When Zn4Sn3ON6 [I-4m2] is calculated with r2SCAN, the magnetic moment per atom is 0.00 Bohr magnetons per atom. We ran r²SCAN+rVV10 on Ba2AuBi [Fm-3m] and found that its calculated density is 7.95 g/cc, its energy relative to competing phases is 23 meV/atom and its cohesive energy per atom is 3.71 eV/atom. When RbKMg2P2 [P4/nmm] is calculated with r²SCAN+rVV10, the formation enthalpy is -0.81 eV/atom. When chalcopyrite CuInSe2 [I-42d] is calculated with HSE06, the computed band-gap energy is 0.75 eV. When CuInSe2 (I-42d) is measured, the band gap is 1.04 eV (298 K). When TlBiF6 [Fm-3m] is calculated with HSE06, the formation enthalpy is -1.98 eV/atom. When BaRe2B6 [Immm] is calculated with r2SCAN, the formation enthalpy is -0.21 eV/atom. When HfGeF8 [C2/c] is calculated with r2SCAN, the formation enthalpy is -3.28 eV/atom. We ran r2SCAN on Pt2B [Pnnm] and found that its volume is 13.1 Å^3/atom. When PaPt2Sn2 [P21/m] (nonmagnetic calculation) is calculated with r2SCAN, the formation enthalpy is -0.63 eV/atom. When CdMn7O12 [Im-3] is calculated with r2SCAN, the maximum on-site magnetic moment is 3.36 μB and the absolute DOS spin polarization at EF is 100 %. We ran r2SCAN on K4As2O7I2 [C2] and found that its volume is 23.8 Å^3/atom. We ran HSEsol on Cs2Ag2BrCl5 [I4mm] and found that its volume is 28.6 Å^3/atom. When Sm(OH)S·H2O [Cm] is calculated with vdW-DF-cx (remark: 4f moments left out), the magnetic moment per atom is 0.00 Bohr magnetons per atom. When Fe2RhPt4Cu [P4mm] is calculated with r2SCAN, the formation enthalpy is -0.23 eV/atom. When Sr2CoZr2O7 [Cmcm] is calculated with the learned potential PET-OMATPES, at its own relaxed structure and not DFT's, the volume V after geometry optimisation with a machine-learned force field is 15.15 Å^3/atom, the E_f (MLIP energies, MLIP-relaxed geometries) is -3.080 eV/atom and the MLIP energy above competing phases (MLIP-relaxed structures) is 107 meV/atom. We ran r²SCAN+U on SrV2(P2O7)2 [P-1] and found that its computed band-gap energy is 1.57 eV. We ran HSE06 on Zn2GaSi2As5 [C2] and found that its computed min. direct gap is 1.84 eV. When BaPt2Zn3 [P6/mmm] is calculated with r2SCAN, the magnetic moment per atom is 0.00 Bohr magnetons per atom. When Hf2Be3Ga [R-3m] (nonmagnetic calculation) is calculated with r2SCAN, the formation enthalpy is -0.23 eV/atom. We ran HSE06 on SrMnBeAs2 [P4/nmm] and found that its computed min. direct gap is 1.17 eV. We ran r2SCAN on rutile PtO2 (nonmagnetic calculation) and found that its computed band-gap energy is 0.00 eV. As measured, PtO2 (P-3m1) has a band gap of 1.3 eV (film, optical). When LuAgSn [P63mc] is calculated with r2SCAN, the calculated density is 9.76 g/cc, the energy relative to competing phases is -89 meV/atom, the cohesive energy per atom is 4.03 eV/atom and the density of states at the Fermi energy is 0.13 per eV per atom. When Ta3Mo2Ga3C [P63/mcm] is calculated with PBE, the calculated density is 11.88 g/cc, the energy relative to competing phases is 0 meV/atom, the cohesive energy per atom is 6.20 eV/atom and the density of states at the Fermi energy is 0.55 per eV per atom. We ran r²SCAN+rVV10 on Ra3AsI3 [I4132] and found that its volume is 49.7 Å^3/atom.